Simulation summary

According to r²SCAN, LiClF4 (I-4) has a static dielectric constant of 5.7.
At the r²SCAN level, CsMgAuS2 (No. 67) shows a static dielectric constant of 9.2.
According to r²SCAN, MgLiVO4 (No. 63) (at 5 GPa) has a static dielectric constant of 8.4. In the lab, MgLiVO4 (Cmcm) at ambient pressure shows a static permittivity of 9.1 (microwave dielectric measurement).
At the r2SCAN+D3(BJ) level, monoclinic CaGe2O5 (-3% uniaxial strain along [010]) shows a static dielectric constant of 11.0. In the lab, unstrained CaGe2O5 (phase not stated) shows a static permittivity of 10.9 (ceramic, at 10 GHz).
According to LDA, CsRbMg2Cl6 (No. 225) has a static dielectric constant of 8.5.
At the PBEsol level, KNaCa2I2Br4 (No. 38) shows a static dielectric constant of 8.4.
According to PBEsol, In2GaAl2N5 (No. 160) (remark: doubtful) has a static dielectric constant of 11.2.
At the PBEsol level, K2PdSe2 (No. 71) (remark: doubtful) shows a static dielectric constant of 10.6.